First-principles data

r2SCAN+rVV10 run on potassium azide (KN₃) (space group P4/mmm, tetragonal) finished: average volume per atom = 17 Å³ per atom [observed: KN3 (I4/mcm): volume 16.62 Å³/atom (diffraction)]
r²SCAN run on Mn₄KAsSe₃ (space group Amm2, orthorhombic) finished: ρ = 3.84 g/cc, cohesive energy of the solid = 3.59 eV atom⁻¹
r2SCAN+rVV10 run on Mg₃Ca₃N₄ (space group Pm, monoclinic) finished: ρ = 2.95 g/cc, cohesive energy of the solid = 4.08 eV atom⁻¹
r²SCAN run on lithium indium oxide (LiInO₂) (space group I4₁/amd, tetragonal) finished: average volume per atom = 11 Å³ per atom
r²SCAN run on technetium trioxide (TcO₃) (space group Pmmm, orthorhombic) finished: ρ = 4.46 g/cc, E_compound − E_competing phases = 30 meV/atom, cohesive energy of the solid = 5.13 eV atom⁻¹, Fermi-level density of states = 0.28 per eV per atom
r2SCAN+rVV10 run on Sn₂Cs₃Cl₇ (space group Fmm2, orthorhombic) finished: ρ = 3.43 g/cc, E_compound − E_competing phases = 25 meV/atom, cohesive energy of the solid = 3.34 eV atom⁻¹
r2SCAN+rVV10 run on La₂Li₉Ge₄ (space group C2/m, monoclinic), no spin finished: average volume per atom = 19 Å³ per atom
r2SCAN+rVV10 run on CsNdO2 (space group P63/mmc) finished: average volume per atom = 20 Å³ per atom [observed: volume 20.03 Å³/atom (diffraction)]